Calculated properties

Formula & Symmetry & Case & Functional & Result & measured \\
\hline
Au1 Ga2 Mg6 & P-62m, no. 189 & pH: 7 & a Pourbaix diagram (r²SCAN, with tabulated energies of ions and oxides) & ΔG_pbx (pH 7, 1.23 V) 5.34 eV/atom; atomic fraction lost to dissolution or gas evolution at pH 7 and 1.23 V (excluding O and H) 67 %; volume of O-bearing solid corrosion products normalized to the volume of material consumed (pH 7, 1.23 V) 0.3 & - \\
ThZn2C2 & P-3m1 & - & DFT (r2SCAN) & rigidity modulus 92.8 GPa; Young's modulus of elasticity 231 GPa & - \\
B1 La1 Tc1 & P4/nmm, no. 129 & - & DFT (PBEsol) & density 8.12 g/cm³; D(EF) 0.60 per eV per atom & - \\
Br4 Hg2 O5 Sb4 & C2/c, no. 15 & - & hybrid DFT (HSE06) & computed energy band gap 2.94 eV & - \\
Ba1 H3 Na1 & Pm-3m, no. 221 & - & DFT (r2SCAN) & enthalpy of formation -0.47 eV/atom & - \\
Al1 H4 Th2 & I4/mcm, no. 140 & - & r²SCAN+rVV10, from the Fermi surface & average unscreened plasma frequency 3.39 eV & - \\
H1 La1 Si1 & Cmcm, no. 63 & - & DFT (r2SCAN) & computed energy band gap 0.00 eV & - \\
K1 Nb1 Te2 & P6_3/mmc, no. 194 & - & DFT (r2SCAN) & computed energy band gap 0.76 eV & - \\
Te4 Tl1 & I4/mmm, no. 139 & - & r²SCAN+rVV10 & density 6.69 g/cm³; energy of cohesion 2.49 eV/atom; D(EF) 0.422 per eV per atom & - \\
La3Hg4Ge & I4/mcm & - & DFT (r2SCAN) & total magnetic moment per atom 0.00 μ_B/atom & - \\
H3 Li2 Pd1 & Immm, no. 71 & - & DFT (r2SCAN) & logarithmic average phonon frequency ω_log in r2SCAN 39.1 meV; intrinsic London penetration depth calculated with r²SCAN 51 nm; ξ0 (clean limit, r2SCAN) 43 nm; r2SCAN superconducting gap anisotropy on the Fermi surface 108 %; r2SCAN-calculated λ × mean-squared phonon energy 3895 meV²; μ₀H_c(0 K) 113 mT & - \\
TiMn2B4 & Immm & - & DFT (r2SCAN) & total magnetic moment per atom 0.66 μ_B/atom & - \\
wurtzite beryllium oxide & - & - & PBEsol, quasi-harmonic to first order & average linear thermal expansion coefficient at 300 K (PBEsol) 4.9 ×10⁻⁶ K⁻¹; average αL (PBEsol, 300–1000 K) 8.2 ×10⁻⁶ K⁻¹; PBEsol Grüneisen parameter γ at 300 K 0.97 & linear thermal expansion coefficient = 7.5 10⁻⁶/K (substrate ceramic), Grüneisen parameter = 1.27 (bromellite, 298 K) \\
Fe2 H1 Y1 & C2/m, no. 12 & - & DFT (r2SCAN) & density 6.29 g/cm³; E_hull (compound itself excluded from the hull) 220 meV per atom; energy of cohesion 4.04 eV/atom; D(EF) 0.30 per eV per atom & - \\
As2 Cu1 Li1 Mn2 & P4_2/nmc, no. 137 & - & DFT (r2SCAN) & mean atomic volume 17.0 Å3/atom & - \\
C3 Ca3 S1 & P2_1/m, no. 11 & no spin & DFT (r2SCAN) & computed minimum direct energy gap 1.04 eV & - \\